Computed values

With r²SCAN, we obtain for Hf₂FeNi₆ (space group C2/m, no. 12) a volume of 13 A^3/atom.

With r²SCAN, we obtain for TaNbC (space group Pmc2₁, no. 26) a volume of 14 A^3/atom.

Calculations on Hf₃Ni₂Si₃Ge (space group Cm, no. 8) with PET-OMat-S (machine-learned potential) yield a volume of 15 A^3/atom.

With PBEsol, we obtain for HfNi₂Ru₄Zn (space group Amm2, no. 38) a volume of 13 A^3/atom.

With PET-OMAD-S (machine-learned potential), we obtain for SnO₂ (space group Fd-3m, no. 227) a volume of 15 A^3/atom. In the lab, SnO2 (P42/mnm) shows a volume of 11.92 Å³/atom (diffraction).

With HSE06, we obtain for Al₃NiPt (space group P3m1, no. 156) a volume of 15 A^3/atom.

Calculations on CdGaBiTe (space group R3m, no. 160) with PBEsol yield a volume of 33 A^3/atom.

With r²SCAN, we obtain for RuB2 (space group Pmmn) a volume of 9 A^3/atom. In the lab, RuB2 (Pmmn) shows a volume of 8.97 Å³/atom (diffraction).